Simulation summary

1. In$_{3}$Al$_{2}$P$_{2}$As$_{3}$ (R3m, #160), (0001)-plane biaxial strain: +1%: B3LYP calculated band gap 1.17 eV
2. In$_{4}$AlPAs$_{4}$ (Imm2, #44), under an applied pressure of 4.5 GPa: HSE06 volume 25.1 Å³ per atom
3. zinc-blende InSb (F-43m): r²SCAN volume 35.3 Å³ per atom; vs lab value: volume 33.98 Å³/atom (diffraction)
4. Pb$_{2}$CdSn$_{3}$S$_{6}$ (C2/m, #12): PBEsol lowest optical phonon at the zone centre (negative if imaginary) 15.82 cm⁻¹
5. SbN$_{2}$SeS (C2/m, #12): LDA bulk modulus 19 GPa
6. Ba$_{2}$AsPS$_{6}$ (R3, #146): HSE06+D3(BJ) calculated smallest direct gap 2.748 eV, hole mass (harmonic mean over directions) 0.552 m_e
7. FeRu$_{3}$Ga$_{12}$ (Amm2, #38): PET-OMat-S+D3(BJ) (machine-learned potential) shear modulus (Hill average) 63.88 GPa, Young's modulus (Hill average) 161.2 GPa, highest zone-centre vibration of the computed cell 323.9 cm⁻¹, energy of mixing from FeGa3 and RuGa3 in the P42/mnm structure 6.778 meV/atom, Poisson's ratio (Hill average) 0.262, longitudinal speed of sound in a polycrystal 5.219 km/s
8. MgZnPbSnS$_{4}$ (P2/m, #10): r2SCAN0 calculated band gap 1.11 eV
9. RuRh$_{2}$Pt (I$\bar{4}$m2, #119): TM volume 14.0 Å³ per atom
10. K$_{2}$BaSnI$_{6}$ (R3, #146): PBEsol elastic constant C33 14.81 GPa, elastic constant C44 5.14 GPa, Poisson's ratio (Hill average) 0.381, longitudinal speed of sound in a polycrystal 2.228 km/s, transverse speed of sound in a polycrystal 0.977 km/s, elastic Debye temperature 90.96 K
11. Na$_{2}$YInO$_{4}$ (P2/m, #10), constrained to the Na$_{2}$YBiO$_{4}$ lattice: r²SCAN lowest optical phonon at the zone centre (negative if imaginary) 94.83 cm⁻¹, mean electronic relative permittivity 3.602, long-wavelength refractive index (mean over directions) 1.898
12. Mg$_{2}$CdZnO$_{4}$ (P$\bar{4}$m2, #115), -1% [001] uniaxial strain: HSE06 calculated smallest direct gap 2.938 eV
13. L12 TiPd$_{3}$, (111)-plane biaxial strain: -1.5%: r²SCAN mean Fermi velocity 2.330 10⁵ m/s, energy relative to the unstrained cell 8.662 meV/atom, mean in-plane stress, positive in tension -6.533 GPa
14. Sr4Zn (I4/m): r²SCAN calculated band gap 0.00 eV
15. KRhSe$_{2}$ (R3m, #160), (0001)-plane biaxial strain: +3%: rev-vdW-DF2 lowest optical phonon at the zone centre (negative if imaginary) 99.08 cm⁻¹
16. 3R-AgGaO$_{2}$, (0001)-plane biaxial strain: -2%: PBEsol on HSE06 bands + SOC electron mobility at 300 K (mean over directions) 228.6 cm²/(V s), electron mobility at 300 K (in the strained plane, on average) 166.1 cm²/(V s), electron mobility at 300 K (normal to the strained plane) 353.5 cm²/(V s), hole mobility at 300 K (mean over directions) 37.67 cm²/(V s), hole mobility at 300 K (in the strained plane, on average) 37.45 cm²/(V s), hole mobility at 300 K (normal to the strained plane) 38.09 cm²/(V s)